DFT-r2SCAN run on BSi₂P [I4̄2d] finished: cell length a = 4.962 Å, unit-cell parameter c = 9.856 Å, crystallographic density D_x = 2.681 g/cc, mean nearest-neighbour distance = 2.083 Å, shortest P–X distance (X in the first shell) = 2.291 Å, maximum first-shell P–neighbour separation r_max = 2.291 Å
DFT-r2SCAN run on cubic GaSb finished: cell length a = 6.133 Å, crystallographic density D_x = 5.513 g/cc, mean nearest-neighbour distance = 2.656 Å, shortest Ga–X distance (X in the first shell) = 2.656 Å, maximum first-shell Ga–neighbour separation r_max = 2.656 Å [measured: a = 6.096 Å (zincblende, 300 K), density = 5.614 g/cm³ (zincblende)]
DFT-r2SCAN run on Pt₈Co [I4/mmm], pressurized to 10 GPa finished: cell length a = 8.209 Å, unit-cell parameter c = 3.853 Å, crystallographic density D_x = 20.72 g/cc, mean nearest-neighbour distance = 2.686 Å, shortest Co–X distance (X in the first shell) = 2.697 Å, maximum first-shell Co–neighbour separation r_max = 2.700 Å
DFT-r2SCAN run on delafossite CoPdO₂, +1.5% axial strain in the [11̄00] direction finished: cell length a = 2.854 Å, unit-cell parameter c = 17.71 Å, crystallographic density D_x = 7.949 g/cc, mean nearest-neighbour distance = 1.920 Å, shortest Pd–X distance (X in the first shell) = 1.999 Å, maximum first-shell Pd–neighbour separation r_max = 1.999 Å [measured: unstrained CoPdO2 (delafossite, R-3m): a = 2.83, c = 17.743 Å]
DFT-HSE06 run on AlGaIn₂As₄ [I4̄] finished: cell length a = 5.899 Å, unit-cell parameter c = 11.73 Å, crystallographic density D_x = 5.093 g/cc, mean nearest-neighbour distance = 2.509 Å, average distance between As and its 4 nearest neighbours = 2.552 Å
DFT-r2SCAN run on Rb₂I₂BrCl [Cm] finished: cell length a = 23.30 Å, b lattice parameter = 4.759 Å, unit-cell parameter c = 4.738 Å, crystallographic density D_x = 3.415 g/cc, mean nearest-neighbour distance = 3.085 Å, β (conventional cell) = 90.98 °
DFT-r2SCAN run on Ti₂Ge [P6̄2m] finished: cell length a = 6.928 Å, unit-cell parameter c = 3.518 Å, crystallographic density D_x = 5.736 g/cc, mean nearest-neighbour distance = 2.611 Å, shortest Ti nearest-neighbor distance = 2.511 Å
DFT-r2SCAN run on Ta2C [P-31m] finished: cell length a = 5.404 Å, unit-cell parameter c = 4.907 Å, crystallographic density D_x = 15.01 g/cc, mean nearest-neighbour distance = 2.178 Å [measured: Ta2C (Mo2C type, P-3m1): density = 15.05 g/cm³ (x-ray)]
DFT-HSE06 run on In₂AgPSe₂ [I4̄m2], under biaxial strain of +0.5% in the (001) plane finished: cell length a = 4.225 Å, unit-cell parameter c = 18.48 Å, crystallographic density D_x = 5.300 g/cc, mean nearest-neighbour distance = 2.597 Å, shortest P–X distance (X in the first shell) = 2.561 Å, maximum first-shell P–neighbour separation r_max = 2.561 Å
DFT-PBEsol run on O3-CoNaO₂, under biaxial strain of -1% in the (0001) plane finished: cell length a = 2.862 Å, unit-cell parameter c = 15.54 Å, crystallographic density D_x = 5.148 g/cc, mean nearest-neighbour distance = 2.016 Å, shortest O–X distance (X in the first shell) = 1.917 Å, maximum first-shell O–neighbour separation r_max = 1.917 Å [measured: unstrained CoNaO2 (O3 three-layer trigonal, R-3m): a = 2.889, c = 15.609 Å (single crystal, hexagonal setting, single-crystal diffraction)]
HSE06+D3 run on RuO₄ [I4̄2m] finished: cell length a = 4.536 Å, unit-cell parameter c = 8.126 Å, crystallographic density D_x = 3.279 g/cc, mean nearest-neighbour distance = 1.670 Å, shortest Ru–X distance (X in the first shell) = 1.670 Å, maximum first-shell Ru–neighbour separation r_max = 1.670 Å [measured: RuO4 (brown): density = 3.29 g/cm³]
DFT-HSE06 run on Na₂H₂ClF₃ [Pm] finished: cell length a = 4.924 Å, b lattice parameter = 3.647 Å, unit-cell parameter c = 6.690 Å, crystallographic density D_x = 1.941 g/cc, mean nearest-neighbour distance = 1.462 Å, β (conventional cell) = 90.25 °
DFT-r2SCAN run on NaRhSe2 [R-3m] finished: cell length a = 3.778 Å, unit-cell parameter c = 19.75 Å, crystallographic density D_x = 5.790 g/cc, mean nearest-neighbour distance = 2.635 Å
DFT-r2SCAN run on Cs₂SeI₄ [I4/mmm], under biaxial strain of +3% in the (001) plane finished: cell length a = 8.711 Å, unit-cell parameter c = 10.09 Å, crystallographic density D_x = 3.697 g/cc, mean nearest-neighbour distance = 3.167 Å, shortest Cs–X distance (X in the first shell) = 3.989 Å, maximum first-shell Cs–neighbour separation r_max = 3.989 Å
DFT-r2SCAN run on ε1-Cu₃Ge [Pmmn], -0.5% axial strain in the [001] direction finished: cell length a = 4.183 Å, b lattice parameter = 5.256 Å, unit-cell parameter c = 4.499 Å, crystallographic density D_x = 8.841 g/cc, mean nearest-neighbour distance = 2.569 Å, shortest Cu–X distance (X in the first shell) = 2.562 Å [measured: Cu3Ge (Pmmn): a = 4.2 Å (on the paper's own axes)]
DFT-r2SCAN run on LiCa2AgCl6 [R3] finished: cell length a = 6.774 Å, unit-cell parameter c = 18.54 Å, crystallographic density D_x = 2.756 g/cc, mean nearest-neighbour distance = 2.620 Å